First-principles data

Task: estimate the r2SCAN, Reuss's bound at 300 K result for face-centered cubic Ir.
Answer: Reuss bulk modulus at 300 K by r2SCAN 366.4 GPa
As measured, it has a bulk modulus of 357 GPa.

Task: estimate the r2SCAN meta-GGA result for GeS2 [I-42d].
Answer: volume 24.2 Å³ per atom
When GeS2 (I-42d) is measured, the volume is 22.88 Å³/atom (diffraction).

Q: What does HSE06 hybrid DFT give for CuIn2AsS2 [I-4m2]?
A: The net magnetic moment is 0.00 μB per atom.

Q: What does r2SCAN meta-GGA give for the (110) surface plane of Nb5Si3 [I4/mcm]?
A: The surface energy is 2.65 J/m².